DFT results

## NiRuZr4 (space group P4/mmm, tetragonal)
DFT (r2SCAN) results
volume: 18.8 Å³ per atom

## SrNiGe2 (space group Cmcm)
DFT (r2SCAN) results
lattice constant a: 4.406 Å
lattice constant b: 17.16 Å
lattice constant c: 4.178 Å
density: 6.132 g/cm³
mean distance to the nearest neighbour: 2.592 Å
shortest distance from Ge to its first shell of neighbours: 2.380 Å
expt.: a = 4.429, b = 17.42, c = 4.2 Å (single crystal, single-crystal X-ray diffraction, on the paper's own axes)

## MoZrS2Te2 (space group P-6m2, hexagonal)
r2SCAN+rVV10 results
density of states within about 0.2 eV of the Fermi level: 0.554 states/eV per atom

## RbAlAsH (space group P63mc)
HSE06+BSE results
refractive index at 589 nm with excitons: 2.883

## Fe4Co8SiGe3 (space group Pm-3m)
DFT (r2SCAN) results
lattice constant a: 5.678 Å
density: 8.536 g/cm³
mean distance to the nearest neighbour: 2.445 Å

## Al2Zn2FeMn3 (space group Fmmm, orthorhombic)
LDA (VWN) results
theoretical band gap: 0.00 eV

## HgNa2SiSSe3 (space group Cm, monoclinic)
MACE-MPA-0 (machine-learned potential) results
lowest optical phonon at the zone centre (negative if imaginary): 37.71 cm⁻¹

## Al4Cu2Ir (space group Cmmm, orthorhombic), at 6 gigapascals
hybrid DFT (HSE06) results
volume: 13.9 Å³ per atom